orthorhombic VF2 (space group Pmn21), temperature: 300; Boltzmann equation in r2SCAN+U (remark: without scattering by spins); mean lattice thermal conductivity at 300 K by the Boltzmann equation in r2SCAN+U: 7.59 W/(m K); lattice thermal conductivity in r2SCAN+U at 300 K in the worst direction: 3.07 W/(m K); ratio of the lattice thermal conductivity in r2SCAN+U at 300 K in the best direction to that in the worst: 4.7
rhombohedral FeAl3O6 (space group R3), temperature: 300, grain: 20; Boltzmann equation in r2SCAN+U (remark: without scattering by spins); mean lattice thermal conductivity at 300 K by the Boltzmann equation in r2SCAN+U: 18.50 W/(m K); lattice thermal conductivity in its worst direction at 300 K by the Boltzmann equation in r2SCAN+U: 18.28 W/(m K); ratio of the best direction's lattice thermal conductivity to the worst's at 300 K by the Boltzmann equation in r2SCAN+U: 1.04; mean lattice thermal conductivity in r2SCAN+U at 300 K in grains of 20 nm: 6.0 W/(m K)
orthorhombic PtTiO4 (space group Cmmm), temperature: 300; Boltzmann equation in r2SCAN+U; mean lattice thermal conductivity at 300 K by the Boltzmann equation in r2SCAN+U: 29.35 W/(m K); lattice thermal conductivity in its worst direction at 300 K by the Boltzmann equation in r2SCAN+U: 19.48 W/(m K); ratio of the best direction's lattice thermal conductivity to the worst's at 300 K by the Boltzmann equation in r2SCAN+U: 2.50; mean width of the phonons, as a share of their frequency, at 300 K by the Boltzmann equation in r2SCAN+U: 1.80 %; share of the lattice thermal conductivity that is tunnelling between modes at 300 K by the Boltzmann equation in r2SCAN+U: 1.32 %
delafossite CuFeO2 (space group R-3m), temperature: 300; Boltzmann equation in r2SCAN+U (remark: without scattering by spins); mean lattice thermal conductivity at 300 K by the Boltzmann equation in r2SCAN+U: 22.17 W/(m K); lattice thermal conductivity in r2SCAN+U at 300 K in the worst direction: 16.52 W/(m K); ratio of the lattice thermal conductivity in r2SCAN+U at 300 K in the best direction to that in the worst: 2 [expt.: thermal conductivity = 6 W/(m K) (304 K)]
rhombohedral CuCmO2 (space group R-3m), temperature: 300, grain: 50; Boltzmann equation in r2SCAN+U (remark: without scattering by spins); mean lattice thermal conductivity at 300 K by the Boltzmann equation in r2SCAN+U: 4.67 W/(m K); lattice thermal conductivity in its worst direction at 300 K by the Boltzmann equation in r2SCAN+U: 4.61 W/(m K); ratio of the best direction's lattice thermal conductivity to the worst's at 300 K by the Boltzmann equation in r2SCAN+U: 1.04; mean lattice thermal conductivity in r2SCAN+U at 300 K in grains of 50 nm: 3.1 W/(m K)
rhombohedral NiMn(CO3)2 (space group R-3), temperature: 300; Boltzmann equation in r2SCAN+U (remark: without scattering by spins); mean lattice thermal conductivity at 300 K by the Boltzmann equation in r2SCAN+U: 8.75 W/(m K); lattice thermal conductivity in r2SCAN+U at 300 K in the worst direction: 8.00 W/(m K); ratio of the best direction's lattice thermal conductivity to the worst's at 300 K by the Boltzmann equation in r2SCAN+U: 1.15
LiCuO2 (space group C2/m), temperature: 300; Boltzmann equation in r2SCAN+U; mean lattice thermal conductivity at 300 K by the Boltzmann equation in r2SCAN+U: 15.52 W/(m K); lattice thermal conductivity in r2SCAN+U at 300 K in the worst direction: 5.80 W/(m K); ratio of the lattice thermal conductivity in r2SCAN+U at 300 K in the best direction to that in the worst: 5.7; mean width of the phonons, as a share of their frequency, in r2SCAN+U at 300 K: 3.6 %; share of the lattice thermal conductivity that is tunnelling between modes at 300 K by the Boltzmann equation in r2SCAN+U: 2.00 %
orthorhombic NaCuO2 (space group Pnnm), temperature: 300; Boltzmann equation in r2SCAN+U; mean lattice thermal conductivity at 300 K by the Boltzmann equation in r2SCAN+U: 15.47 W/(m K); lattice thermal conductivity in r2SCAN+U at 300 K in the worst direction: 4.83 W/(m K); ratio of the lattice thermal conductivity in r2SCAN+U at 300 K in the best direction to that in the worst: 7.4; mean width of the phonons, as a share of their frequency, in r2SCAN+U at 300 K: 2.3 %; share of the lattice thermal conductivity that is tunnelling between modes at 300 K by the Boltzmann equation in r2SCAN+U: 1.51 %
rhombohedral ScAl2MoO6 (space group R-3m), temperature: 300, grain: 20; Boltzmann equation in r2SCAN+U (remark: without scattering by spins); mean lattice thermal conductivity at 300 K by the Boltzmann equation in r2SCAN+U: 24.56 W/(m K); lattice thermal conductivity in its worst direction at 300 K by the Boltzmann equation in r2SCAN+U: 16.22 W/(m K); ratio of the best direction's lattice thermal conductivity to the worst's at 300 K by the Boltzmann equation in r2SCAN+U: 1.77; mean lattice thermal conductivity in r2SCAN+U at 300 K in grains of 20 nm: 9.0 W/(m K)
tetragonal CdMn3In8O16 (space group P-4m2), temperature: 300, grain: 50; Boltzmann equation in r2SCAN+U (remark: without scattering by spins); mean lattice thermal conductivity at 300 K by the Boltzmann equation in r2SCAN+U: 13.95 W/(m K); lattice thermal conductivity in its worst direction at 300 K by the Boltzmann equation in r2SCAN+U: 13.88 W/(m K); ratio of the best direction's lattice thermal conductivity to the worst's at 300 K by the Boltzmann equation in r2SCAN+U: 1.02; mean lattice thermal conductivity in r2SCAN+U at 300 K in grains of 50 nm: 4.2 W/(m K)
AgPb2Zn2GaW2O12 (space group I41/acd), temperature: 300; Boltzmann equation in r2SCAN+U; mean lattice thermal conductivity at 300 K by the Boltzmann equation in r2SCAN+U: 1.15 W/(m K); lattice thermal conductivity in its worst direction at 300 K by the Boltzmann equation in r2SCAN+U: 1.12 W/(m K); ratio of the best direction's lattice thermal conductivity to the worst's at 300 K by the Boltzmann equation in r2SCAN+U: 1.04; mean width of the phonons, as a share of their frequency, in r2SCAN+U at 300 K: 5.5 %; share of the lattice thermal conductivity that is tunnelling between modes in r2SCAN+U at 300 K: 60 %
tetragonal MgVO2 (space group P4mm), temperature: 300; Boltzmann equation in r2SCAN+U (remark: without scattering by spins); mean lattice thermal conductivity at 300 K by the Boltzmann equation in r2SCAN+U: 27.81 W/(m K)